First-principles data

| formula | symmetry | system | theory | remark | result | measured |
|---|---|---|---|---|---|---|
| YKF<sub>4</sub> | R-3m | -3.6% uniaxial strain parallel to [11-20] | DFT (PBEsol) | - | energy relative to the unstrained cell 5.980 meV/atom; uniaxial stress, positive in tension -3.149 GPa | - |
| PbSn | Pm-3m | - | PET-OMAD-S (machine-learned potential) | - | energy relative to the P4/mmm structure -63.47 meV/atom | - |
| Zn2SSe | R3m | - | PET-OMat-S (machine-learned potential) | - | volume 21.9 Å³/atom | - |
| Zr<sub>2</sub>PbBaO<sub>6</sub> | Pmm2 | +1.5% uniaxial strain parallel to [001] | vdW-DF | - | theoretical band gap 3.32 eV | - |
| wurtzite AlAs | P63mc | on the lattice of GaAs | LAK | without LO-TO splitting | highest zone-center phonon frequency 361 cm-1 | unstrained AlAs (zinc blende, F-43m): highest zone-centre phonon = 363 cm⁻¹ (Raman) |
| Fe<sub>2</sub>RbO<sub>6</sub> | Fd-3m | - | PET-OMat-S (machine-learned potential) | without LO-TO splitting | highest zone-center phonon frequency 523 cm-1 | - |
| 1T-HfS<sub>2</sub> | - | (0001)-plane biaxial strain: -2.4% | PBE+D3(BJ) | without LO-TO splitting | highest zone-center phonon frequency 346 cm-1 | unstrained HfS2 (P-3m1): highest zone-centre phonon = 338 cm⁻¹ (Raman at room temperature) |
| Sb<sub>2</sub>SeTe<sub>2</sub> | R3m | +1% uniaxial strain parallel to [11-20] | PBE+D3(BJ) | doubtful | theoretical band gap 0.16 eV | unstrained Sb2SeTe2 (alloy, R-3m): band gap = 0.24 eV (300 K, infrared transmission) |